DFT results

Task: estimate the PET-OMat-S (machine-learned potential) result for LaCoSn5 (P4/mmm).
Answer: formation enthalpy -0.32 eV/atom

Task: estimate the LAK result for niobium(II) oxide (NbO) (Pm-3m) ([111] axis strained uniaxially by -1%).
Answer: average volume per atom 12.9 Å³ per atom
In experiments on unstrained NbO (Pm-3m), the volume is 12.44 Å³/atom (diffraction).

Task: estimate the DFT (r2SCAN) result for In3Al2P4N (R3m).
Answer: formation enthalpy -0.36 eV/atom

Task: estimate the rMS-RPBEl result for Ra4BiP3H4 (R3m).
Answer: m_e* 0.52 m₀

Q: What does DFT (PBEsol) give for ordered W1.5Mo0.5SiC3 (P3m1) (remark: without LO-TO splitting)?
A: The highest Γ-point phonon frequency is 778 cm^-1.

Q: What does hybrid DFT (HSE06) give for CaZrH6 (Fm-3m)?
A: The mass density is 1.586 g/cc, the average nearest-neighbour interatomic distance is 1.986 Å, the lattice constant a is 8.316 Å and the mean H-site bond distance (CN = 2) is 2.079 Å.

Q: What does hybrid DFT (HSE06) give for Sc4RhIn (P4/mmm)?
A: The N(E) within ~0.2 eV of E_F is 0.392 states/eV per atom, the spin polarization near the Fermi level is 14.71 % and the largest local magnetic moment (spin contribution) is 0.589 Bohr magnetons.

Task: estimate the N12 result for Ba2PbSnSe3S (Pm) (under uniaxial strain of +2% in the [001] direction, other dimensions fixed).
Answer: calculated minimum vertical band gap 1.342 eV

Task: estimate the HSE12s+SOC result for LaAuCuGa (R3m).
Answer: average volume per atom 21.4 Å³ per atom

Task: estimate the DFT (PBEsol) result for Ge3C (R3m).
Answer: K_0 91 GPa

Q: What does DFT (PBEsol) give for Ag2TeF6 (P-31m) (remark: doubtful: it relaxed to a cell whose proportions differ from the given one's by over 8%)?
A: The m_e* is 0.56 m₀.

Q: What does DFT (PBEsol) give for Ti5V3 (P4/mmm)?
A: The lowest zone-center optical phonon frequency (negative if imaginary) is 66.96 cm^-1.

Task: estimate the DFT (PBEsol) result for Ba2C (P4/nmm) (remark: doubtful).
Answer: average nearest-neighbour interatomic distance 2.559 Å

Q: What does WC give for CaMg5Sb4 (P-3m1) (at the lattice parameters of CaMg5As4)?
A: The calculated minimum vertical band gap is 1.564 eV.

Task: estimate the HSE06+D3(BJ) result for Ti2SnS5Te (P1).
Answer: calculated minimum vertical band gap 1.187 eV

Task: estimate the DFT (r2SCAN) result for Fe3Se (Cmcm).
Answer: average volume per atom 14.1 Å³ per atom

Q: What does MS0 give for RbScGeBr6 (P312)?
A: The formation enthalpy is -1.54 eV/atom.

Q: What does DFT (PBEsol) give for Rb2Li2PtO4 (C2/m) (remark: doubtful)?
A: The orientationally averaged electronic relative permittivity ε_r,∞ is 4.676 and the mean long-wavelength refractive index is 2.162.

Q: What does r2SCAN+SOC give for Sr2Fe2OS2Cl2 (I4/mmm)?
A: The N(E) within ~0.2 eV of E_F is 0.331 states/eV per atom, the largest local magnetic moment (spin contribution) is 3.573 Bohr magnetons and the maximum absolute local orbital moment is 0.040 Bohr magnetons.

Task: estimate the SevenNet-0 (machine-learned potential) result for Zn2PbO4 (Fd-3m).
Answer: Hill-averaged shear modulus G_H 30.50 GPa, E_Hill 85.01 GPa, C11 149.2 GPa, C12 125.2 GPa, C44 55.88 GPa and polycrystalline Poisson's ratio ν (Hill average) 0.394

Task: estimate the PET-OMAD-S (machine-learned potential) result for Hf2Ta2C3N (Pmmm).
Answer: K_0 266 GPa

Q: What does SevenNet-0 (machine-learned potential) give for TiNb3C4 (Pm-3m) (at the lattice parameters of Nb3CrC4) (remark: without LO-TO splitting)?
A: The highest Γ-point phonon frequency is 524 cm^-1.

Task: estimate the DFT (PBEsol) result for NbAl (Fd-3m) (at the lattice parameters of WAl).
Answer: N(E) within ~0.2 eV of E_F 0.789 states/eV per atom, Drude ħω_p (rms average over x, y and z) 5.469 eV and direction-averaged ρλ 8.616 10⁻¹⁶ Ω m²

Q: What does DFT (r2SCAN) give for ordered PtSe0.5S0.5 (Fmmm) ([100] axis strained uniaxially by -1.5%)?
A: The strain energy is 2.024 meV atom⁻¹ and the σ (uniaxial, tension positive) is -2.143 GPa.